- rutile germania, (001)-plane biaxial strain: +1.6%: RPBE calculated smallest direct gap 1.150 eV [experiment: unstrained GeO2 (rutile, P42/mnm): band gap 4.68 eV]
- ordered Zr0.5Ti0.5O2 [Pmma], (001)-plane biaxial strain: -1.5%: AM05 calculated smallest direct gap 2.320 eV [experiment: unstrained Zr0.5Ti0.5O2 (alloy, Pbcn): band gap 3.65 eV (diffuse reflectance at room temperature)]
- InGa3Al2N6 [P3m1], -1.2% biaxial strain in the (0001) plane: HSE06@PBE calculated smallest direct gap 1.923 eV
- YLuAl2O6 [P-3m1], (0001)-plane biaxial strain: -1.6%: HSE06@PBE calculated smallest direct gap 5.823 eV
- Mg3Al2N4 [C2/c], +2.4% uniaxial deformation along [100]: r2SCAN0 calculated smallest direct gap 5.206 eV
- rhombohedral perovskite LAO: DFT-PBEsol calculated smallest direct gap 3.978 eV [experiment: band gap 5.6 eV (perovskite)]
- rubidium trisulfide [Cmc2_1], lattice fixed to that of K2S3: TPSS calculated smallest direct gap 1.588 eV
- InAl2As3 [P3m1]: hybrid DFT (HSE06) calculated smallest direct gap 1.579 eV
- Hf3SiO8 [Immm]: HSE06@PBE calculated smallest direct gap 4.624 eV
- STO [P6_3/mmc], +2% uniaxial deformation along [1-100]: hybrid DFT (HSE06) calculated smallest direct gap 3.334 eV [experiment: unstrained SrTiO3 (cubic perovskite, Pm-3m): smallest direct gap 3.77 eV (single crystal, 300 K, spectroscopic ellipsometry)]
- PbTi2SnO6 [P4/mmm], 12 GPa: DFT-PBE calculated smallest direct gap 1.186 eV
- stannic oxide [I4_1/amd], lattice fixed to that of TiO2: DFT (LDA) calculated smallest direct gap 4.195 eV [experiment: unstrained SnO2 (tetragonal, P42/mnm): band gap 3.6 eV]
- CuAu-ordered In0.5Ga0.5P: GW (G0W0 from LDA) calculated smallest direct gap 1.509 eV [experiment: In0.5Ga0.5P (alloy, F-43m): band gap 1.98 eV]
- boron nitride, sheet, biaxial in-plane strain ε = +2.4%: hybrid DFT (HSE06) calculated smallest direct gap 5.927 eV
- cubic SnTiO3 [Pm-3m]: revPBE calculated smallest direct gap 1.184 eV
- BaMgSe2 [R-3m], at 6 GPa: DFT-PBE calculated smallest direct gap 2.234 eV
- SnSSe [P-3m1], lattice fixed to that of ZrSSe: HSEsol calculated smallest direct gap 1.523 eV
- B4N3As [P-6m2]: RPBE+D3 calculated smallest direct gap 0.368 eV
- GaY2N3 [P3m1]: GW (G0W0 from PBE) calculated smallest direct gap 1.955 eV
- GeBi2Te4, sheet, biaxial in-plane strain ε = +2%: vdW-DF-cx calculated smallest direct gap 0.466 eV
- Zr3SSe5 [P3m1]: HSE06@PBE calculated smallest direct gap 1.930 eV
- KInS2 [R-3m], lattice fixed to that of AgInS2: DFT-PBE calculated smallest direct gap 2.635 eV
- zirconium(IV) chloride [P2/c]: HSE03 calculated smallest direct gap 4.613 eV
- MgSnSSe [R3m], on the lattice of MgPbSSe: mBJ calculated smallest direct gap 1.375 eV
- MgZnSn2O6 [Pm], +1.5% uniaxial deformation along [010]: HSE06@PBE calculated smallest direct gap 2.106 eV
- tetragonal perovskite BTO, 2 GPa: rSCAN calculated smallest direct gap 2.656 eV [experiment: BaTiO3 (P4mm) at ambient pressure: smallest direct gap 3.05 eV (298 K, optical absorption)]
- AlBN2 [P3m1]: RPBE calculated smallest direct gap 5.101 eV
- LaLuCO [R3m], +3% uniaxial deformation along [0001]: HSEsol (remark: doubtful: the step to a band edge, which was taken from another method's bands, may not hold here) calculated smallest direct gap 0.858 eV
- tungsten(VI) oxide [P4/nmm], +3% uniaxial deformation along [110]: DFT (r2SCAN) calculated smallest direct gap 0.549 eV [experiment: unstrained WO3 (P21/c): smallest direct gap 3.5 eV (direct optical gap, photoelectrochemical)]
- ZrO2 [P42/nmc], at 2.5 GPa: HSE06@PBE calculated smallest direct gap 6.251 eV [experiment: ZrO2 (tetragonal, P42/nmc): smallest direct gap 5.87 eV (film, nanostructure, 5 nm layers in Al2O3 nanolaminate, Al2O3 absorption subtracted, optical transmission and reflection)]
- GaYN2 [P3m1]: PBE0@PBE calculated smallest direct gap 2.762 eV
- ordered ZnS0.5Te0.5 [P-4m2]: DFT-PBE calculated smallest direct gap 0.915 eV